First-principles data

We ran DFT-HSE06 on Ruddlesden-Popper SrLa2Al2O7 (I4/mmm, No. 139) and found that its theoretical smallest direct gap is 4.68 eV and its theoretical band gap including spin-orbit coupling is 4.38 eV.
We ran DFT-HSE06 on rhombohedral Sr3Ga2O6 (R-3, No. 148) and found that its theoretical smallest direct gap is 4.47 eV, its density is 4.63 g/cm^3 and its energy above the convex hull of competing phases is 45 meV/atom.
When orthorhombic Lu2W3O12 is calculated with DFT-HSE06, the theoretical smallest direct gap is 6.34 eV, the density is 5.21 g/cm^3 and the energy above the convex hull of competing phases is -65 meV/atom.
When Mg2HgZnS4 (I-42m) is calculated with DFT-HSE06, the theoretical smallest direct gap is 2.80 eV, the theoretical band gap including spin-orbit coupling is 2.78 eV, the density is 4.06 g/cm^3 and the energy above the convex hull of competing phases is 15 meV/atom.
We ran DFT-HSE06 on zircon ScVO4 and found that its theoretical smallest direct gap is 4.16 eV. Measurements on it find an optical gap of 3.49 eV (77 K, lowest band of the luminescence excitation spectrum).
We ran DFT-HSE06 on trigonal GeSb4Se7 (P-3m1, No. 164) and found that its theoretical smallest direct gap is 0.39 eV and its theoretical band gap including spin-orbit coupling is 0.27 eV.
We ran r²SCAN+rVV10 on maricite-type AgMnVO4 and found that its theoretical smallest direct gap is 1.71 eV.
When monoclinic Ag2ZnSiO4 (Pc, No. 7) is calculated with DFT-HSE06, the theoretical smallest direct gap is 2.30 eV, the theoretical band gap including spin-orbit coupling is 2.17 eV, the density is 5.87 g/cm^3 and the energy above the convex hull of competing phases is 12 meV/atom.
We ran DFT-HSE06 on triclinic Cu2InAlSe3S (P1, No. 1) and found that its theoretical smallest direct gap is 1.63 eV, its density is 4.96 g/cm^3 and its energy above the convex hull of competing phases is 23 meV/atom.
We ran DFT-HSE06 on rhombohedral PbGe(BO3)2 (R-3, No. 148) and found that its theoretical smallest direct gap is 6.02 eV and its theoretical band gap including spin-orbit coupling is 5.17 eV.
We ran HSE06+D3 on tetragonal MgGa2SiN4 (I-42m, No. 121) and found that its theoretical smallest direct gap is 4.60 eV, its theoretical band gap including spin-orbit coupling is 4.41 eV, its density is 4.82 g/cm^3 and its energy above the convex hull of competing phases is 30 meV/atom.
When wurtz-stannite Cu2MgSiSe4 is calculated with HSEsol, the theoretical smallest direct gap is 2.14 eV, the density is 4.76 g/cm^3 and the energy above the convex hull of competing phases is -10 meV/atom. Measurements on it find a density of 4.676 g/cm³ (orthorhombic, single crystal, calculated from X-ray cell).
We ran HSE06+D3 on tetragonal BeAl2SiN4 (I-42m, No. 121) and found that its theoretical smallest direct gap is 4.69 eV, its density is 3.34 g/cm^3 and its energy above the convex hull of competing phases is 54 meV/atom.
We ran DFT-HSE06 on rhombohedral SbAsTeSe2 (R3m, No. 160) and found that its theoretical smallest direct gap is 0.48 eV and its theoretical band gap including spin-orbit coupling is 0.32 eV.
We ran DFT-HSE06 on monoclinic HgC4N2H14Br4 (P21/c, No. 14) and found that its theoretical smallest direct gap is 2.80 eV and its theoretical band gap including spin-orbit coupling is 2.59 eV.
We ran DFT-HSE06 on tetragonal Sr5Bi2O2 (P4/mmm, No. 123) and found that its theoretical smallest direct gap is 1.19 eV.
When monoclinic BaGa2As2 (P21/c, No. 14) is calculated with DFT-HSE06, the theoretical smallest direct gap is 1.86 eV and the theoretical band gap including spin-orbit coupling is 1.73 eV.
When orthorhombic SrSc2O4 (Cmcm, No. 63) is calculated with DFT-HSE06, the theoretical smallest direct gap is 4.57 eV.
We ran r²SCAN+U on rhombohedral V2Mo2O11 (R-3m, No. 166) and found that its theoretical smallest direct gap is 1.00 eV and its theoretical band gap including spin-orbit coupling is 0.98 eV.
We ran DFT-HSE06 on KBaPSe4 (Pnma) and found that its theoretical smallest direct gap is 2.05 eV.
We ran DFT-HSE06 on monoclinic LuYO2(O2) (Cm, No. 8) and found that its theoretical smallest direct gap is 5.94 eV.
When cristobalite-type BAsO4 (I-4, No. 82) is calculated with DFT-HSE06, the theoretical smallest direct gap is 7.24 eV and the theoretical band gap including spin-orbit coupling is 6.85 eV.
When monoclinic CuInTeS (Cc, No. 9) is calculated with DFT-HSE06, the theoretical smallest direct gap is 1.08 eV and the theoretical band gap including spin-orbit coupling is 0.96 eV.
When rock-salt BeO is calculated with DFT-HSE06, the theoretical smallest direct gap is 10.83 eV, the density is 3.54 g/cm^3 and the energy above the convex hull of competing phases is 495 meV/atom. In the lab, BeO (P63mc) shows a band gap of 10.6 eV. In the lab, BeO (α, P63mc) shows a density of 3.01 g/cm³.